DFT results

Hf1 N1 (P6₃/mmc), optimized at 5 GPa from an initial P63/mmc cell; GGA-PBEsol; calculated band gap Eg 0.00 eV [expt.: Hf1 N1 (Fm-3m) at ambient pressure: band gap 0 eV (a metal, no gap)]
Se (P3₁21), biaxial ε∥ = -1%, (0001) plane; DFT-LDA (remark: doubtful: the gap is so narrow that the bands may be crossed or inverted); calculated band gap Eg 0.10 eV [expt.: unstrained Se (hexagonal (grey, metallic), P3121): band gap 1.79 eV (300 K)]
Co1 Ni2 Pd1 Si8 (Cm), biaxial ε∥ = -0.8%, (010) plane; GGA-PBEsol; calculated band gap Eg 0.00 eV
As2 Cs1 F12 K1 (P-1); HSE06@PBE; calculated band gap Eg 7.84 eV
O3 Pb1 Ti1 (P4mm), biaxial ε∥ = +1.2%, (001) plane; GW (G0W0@PBE); calculated band gap Eg 3.04 eV
rock salt ScSe (Fm-3m), +2.4% axial strain in the [111] direction; WC; calculated band gap Eg 0.00 eV
NbFeSb half-Heusler; GW (G0W0@PBE); calculated band gap Eg 0.32 eV [expt.: band gap 0.51 eV (at an unstated temperature, from high-temperature transport measurements)]
cubic double perovskite Sr₂AlTaO₆; AM05; calculated band gap Eg 3.60 eV
F5 Li3 Na2 (I4/mmm), biaxial ε∥ = +1.5%, (001) plane; GGA-PBE; calculated band gap Eg 6.56 eV
InSbS4 (Cmmm), at 4 GPa; PBE+D3(BJ); calculated band gap Eg 0.00 eV
C3 Ta2 V1 (I4/mmm); revTPSS; calculated band gap Eg 0.00 eV
corundum (Al₂O₃); WC; calculated band gap Eg 5.93 eV [expt.: band gap 9.0 eV (sapphire)]
Ge1 Mg1 O4 Zn1 (Imma), -1% axial strain in the [100] direction; GGA-PBE; calculated band gap Eg 1.89 eV
O6 Pb2 Ti1 Zr1 (Pmm2); mBJ; calculated band gap Eg 2.97 eV
Mo2 S3 Se1 (P3m1); HSE06@PBE; calculated band gap Eg 0.99 eV [expt.: Mo2 S3 Se1 (alloy, P63/mmc): optical gap 1.79 eV (1 layer, photoluminescence)]
Mg1 O2 Zn1 (P4/mmm), biaxial ε∥ = +2%, (001) plane; GGA-PBE; calculated band gap Eg 1.23 eV [expt.: Mg0.5Zn0.5O (alloy): band gap 4.5 eV (film)]
Nb1 Pt2 Se6 (C2/m); GGA-PBE; calculated band gap Eg 0.00 eV
O4 Si1 Sn1 (P2), +1.6% biaxial strain in (100), no Poisson relaxation; HSE06 hybrid DFT; calculated band gap Eg 3.97 eV
2H-CuAlO₂ (P6₃/mmc), biaxial ε∥ = +1.2%, (0001) plane; GW (G0W0@PBE); calculated band gap Eg 3.08 eV
Cr1 Hf1 (P-6m2); GGA-PBEsol; calculated band gap Eg 0.00 eV
Co1 Ga8 Lu2 (P4/mmm); r2SCAN meta-GGA; calculated band gap Eg 0.00 eV [expt.: band gap 0 eV (a metal, no gap)]
Bi1 La2 O6 Sc1 (Fm-3m); AM05 (remark: doubtful: the gap is so narrow that the bands may be crossed or inverted); calculated band gap Eg 0.09 eV
YInAlN3 (P3m1), -1% biaxial strain in the (0001) plane; WC; calculated band gap Eg 1.45 eV
wurtzite GaP, biaxial ε∥ = -1.5%, (0001) plane; DFT-LDA; calculated band gap Eg 1.23 eV [expt.: GaP (P63mc): band gap 2.19 eV (nanostructure, film, 10 K, photoluminescence excitation)]
Mo1 Se8 W3 (Pmm2); HSE06 hybrid DFT; calculated band gap Eg 1.43 eV
Ga1 In1 S1 Se1, ultrathin sheet; GGA-PBEsol; calculated band gap Eg 1.37 eV
half-Heusler LiAuSb, +3% axial strain in the [110] direction; r2SCAN meta-GGA; calculated band gap Eg 0.00 eV
Ge1 O8 Si3 (P2/m); GGA-PBEsol; calculated band gap Eg 3.85 eV
LaNiZn2 (Cmmm), +3.6% uniaxial strain along [010]; GGA-PBEsol; calculated band gap Eg 0.00 eV
Al6 As1 P4 Sb1 (Cm); mBJ; calculated band gap Eg 1.77 eV
monoclinic HfO₂ (P2₁/c); GGA-PBE; calculated band gap Eg 4.06 eV [expt.: band gap 5.7 eV (monoclinic)]
As1 Ga2 I1 (P3m1); r2SCAN meta-GGA (remark: doubtful: the gap is so narrow that the bands may be crossed or inverted); calculated band gap Eg 0.10 eV